Calculated properties

When a Sc dopant on a Ta site (site 2 of 3) in trigonal TaZrC2 [#156] (1-in-9 replacement) is calculated with PBEsol, the mean density of states in a window of roughly ±0.4 eV centred on EF is 0.257 states/eV per atom.
We ran r2SCAN+SOC on orthorhombic GaZnIr2 [#65] and found that its volume is 14 Å^3/atom.
When monoclinic CdTi2 [#12] is calculated with PBEsol, the volume is 18 Å^3/atom. As measured, CdTi2 (I4/mmm) has a volume of 18.36 Å³/atom (diffraction).
When a neutral In vacancy in rhombohedral InCuTe2 [#160] (supercell size: 28 atoms, reference: pure elements) is calculated with HSE06 (remark: doubtful: it includes the strain energy of another functional's geometry), the formation energy E_f is 2.2 eV.